HfCoC2 (space group P4/nmm) was studied in r2SCAN, where its density ρ equals 10.97 g cm⁻³, its energy relative to competing phases equals 250 meV atom⁻¹, its cohesive energy Ec equals 6.87 eV atom⁻¹ and its density of states at the Fermi level equals 0.43 per eV per atom.

Within r2SCAN, CsRbSr2Br6 (space group Immm) is found to have a density ρ of 3.59 g cm⁻³, an energy relative to competing phases of 14 meV atom⁻¹ and a cohesive energy Ec of 3.57 eV atom⁻¹.

Within r2SCAN, BaAcMnFeO6 (space group F-43m) is found to have a ΔHf of -2.69 eV atom⁻¹.

Al(N3)3 (space group R32) was studied in r2SCAN, where its volume equals 14.0 A^3/atom.

CaFeO3 (space group Im-3) was studied in PBEsol, where its density ρ equals 4.69 g cm⁻³ and its density of states at the Fermi level equals 0.27 per eV per atom.

Within PBE, CaW2B2 (space group I4/mmm) is found to have a ΔHf of 0.09 eV atom⁻¹.

Within HSE06, Li2CaSiO4 (space group I-42m) is found to have a theoretical energy band gap of 7.21 eV.

3R-CuRhO2 was studied in PBE, where its volume equals 12.0 A^3/atom. In experiments on CuRhO2 (R-3m), the volume is 11.71 Å³/atom (diffraction).

Within HSE06, GeAsH (space group P213) is found to have a theoretical energy band gap of 2.42 eV.

NaSrFeIrO6 (space group R3) was studied in r²SCAN+U, where its volume equals 11.6 A^3/atom.

Sr2AsCl (space group P21/c) was studied in r2SCAN, where its ΔHf equals -1.91 eV atom⁻¹.

Within PBE, low quartz (SiO2) is found to have a density ρ of 2.49 g cm⁻³, an energy relative to competing phases of 10 meV atom⁻¹ and a cohesive energy Ec of 6.38 eV atom⁻¹. Experimentally, it has a density of 2.65 g/cm³ (β-quartz (low-temperature, trigonal), 298 K) and a cohesive energy of 6.41 eV per atom (α-quartz).

antifluorite Mg2C was studied in r2SCAN, where its density ρ equals 2.53 g cm⁻³, its energy relative to competing phases equals 161 meV atom⁻¹ and its cohesive energy Ec equals 3.52 eV atom⁻¹. Experiment gives it a density of 2.503 g/cm³ (cubic).

BaGa2SnSe6 (space group P1) was studied in r²SCAN+rVV10, where its energy relative to competing phases equals 27 meV atom⁻¹.

Within r2SCAN, NaCaSbO4 (space group P2/c) is found to have a theoretical energy band gap of 3.13 eV.

Ni3Fe2O6 (space group C2/m) was studied in r2SCAN, where its volume equals 9.8 A^3/atom.

MoIBr3 (space group P21/m) was studied in r²SCAN+rVV10, where its largest site-resolved magnetic moment equals 1.88 Bohr magnetons and its saturation magnetic polarisation Js equals 0.00 T.

Within r2SCAN, K2CuCrF6 (space group Fm-3m) is found to have a largest site-resolved magnetic moment of 2.49 Bohr magnetons, a saturation magnetic polarisation Js of 0.00 T and an energy of the lowest non-ferromagnetic order relative to the ferromagnetic state of -1 meV per magnetic atom.

Within PBE, NaAlSi2O6 jadeite is found to have a volume of 10.4 A^3/atom. Experimentally, it has a volume of 10.03 Å³/atom (diffraction).

ZrMn6Ga6 (space group Amm2) was studied in r2SCAN, where its magnetic moment per atom equals 0.00 μB/atom.

Within r²SCAN+U, beta-Mn2V2O7 (space group C2/m) is found to have a ΔHf of -2.33 eV atom⁻¹.

RbNa2Zn3As3 (space group P63/mcm) was studied in r2SCAN, where its density ρ equals 4.16 g cm⁻³, its energy relative to competing phases equals 36 meV atom⁻¹ and its cohesive energy Ec equals 2.29 eV atom⁻¹.

LaZnSi (space group I41md) was studied in r2SCAN, where its magnetic moment per atom equals 0.10 μB/atom.

Within PBE, K2Eu2OS2 (space group I4/mmm) is found to have a magnetic moment per atom of 2.00 μB/atom.

Within r2SCAN, Cs3Cu3P2 (space group R-3m) is found to have a ΔHf of -0.39 eV atom⁻¹.

Within r²SCAN+rVV10, KBiThS4 (space group Pmc21) is found to have a ΔHf of -1.50 eV atom⁻¹.

VOsSi (space group Pnma) (no spin) was studied in r2SCAN, where its B0 equals 247 GPa.

Ra2NdBiO6 (space group C2/m) was studied in r2SCAN (remark: 4f moments left out), where its magnetic moment per atom equals 0.00 μB/atom.

LiAu2 (space group Fd-3m) was studied in r2SCAN, where its magnetic moment per atom equals 0.00 μB/atom.

MnHAsO3 (space group C2/m) was studied in r²SCAN+U, where its largest site-resolved magnetic moment equals 4.17 Bohr magnetons, its saturation magnetic polarisation Js equals 0.00 T and its energy of the lowest non-ferromagnetic order relative to the ferromagnetic state equals -47 meV per magnetic atom.

KB2H7 (space group Pca21) was studied in r2SCAN, where its magnetic moment per atom equals 0.00 μB/atom.

Within HSEsol, Cs2MgHgF6 (space group R-3m) is found to have a magnetic moment per atom of 0.00 μB/atom.